First-principles data

SnMgSi$_{2}$O$_{6}$, freestanding sheet, two monolayers in the same orientation, tin above silicon
functional: HSE06+D3
calculated E$_{g}$ (direct): 3.768 eV
binding energy per unit area between the two layers: 0.160 J/m2

Zr8Rh2CuAg [Pmmm], 1 + 1 superlattice
functional: PBEsol
E$_{form}$: -0.35 eV atom⁻¹

CrMoP2 [P-3m1], 3 + 3 superlattice
functional: PBEsol
density of states within about 0.4 eV of the Fermi energy: 0.546 states/eV per atom

Ir$_{3}$Nb [P6$_{3}$/mmc, No. 194]
functional: WC
density of states within about 0.4 eV of the Fermi energy: 0.427 states/eV per atom

FeRhZr$_{4}$ [I422, No. 97]
functional: MGGAC
calculated band gap: 0.00 eV

In$_{2}$H$_{2}$SeS [P1, No. 1], superlattice with a 1 + 1 repeat
functional: rev-vdW-DF2
atomic volume: 24.0 A^3/atom

VAu2 [Immm]
functional: rMS-RPBEl
atomic volume: 16.4 A^3/atom
experiment: VAu2 (Cmcm): volume 15.93 Å³/atom (diffraction)

Ba2ZrPbO6 [C2/m]
functional: r²SCAN
E$_{form}$: -2.81 eV atom⁻¹